Computed values

Calculations on Sc4In3N7 (space group R3m) (-4.5% uniaxial strain along [0001]) with BEEF-vdW yield a volume per atom of 12 A^3/atom.
With rVV10, we obtain for Cu2ThBr6 (space group #162) a softest optical mode frequency at q = 0 (negative if unstable) of -34.14 1/cm.
With LDA, we obtain for NiAs-type TiS (ε_biax = -2.4% in the (10-10) plane) a softest optical mode frequency at q = 0 (negative if unstable) of 271.9 1/cm.
With r2SCAN, we obtain for Ca6SnO8 (space group #225) (P = 3 GPa) (remark: without LO-TO splitting) a highest-frequency Γ mode without LO–TO splitting of 547 1/cm.
Calculations on ZrGeO4 (space group Cmmm) with revM11 yield a calculated E_g^dir of 8.877 eV.
With MACE-MPA-0 (machine-learned potential), we obtain for NaLi2AgI4 (space group #121) a volume per atom of 37 A^3/atom.
Calculations on AlVO4 (space group #216) with PBEsol yield a softest optical mode frequency at q = 0 (negative if unstable) of 12.22 1/cm.
Experiment gives Cu3PSe4 (Pmn21) a band gap of 1.35 eV (optical band gap). With HISS, we obtain for Cu3PSe4 (space group #215) (remark: doubtful) a calculated band gap of 0.8 eV.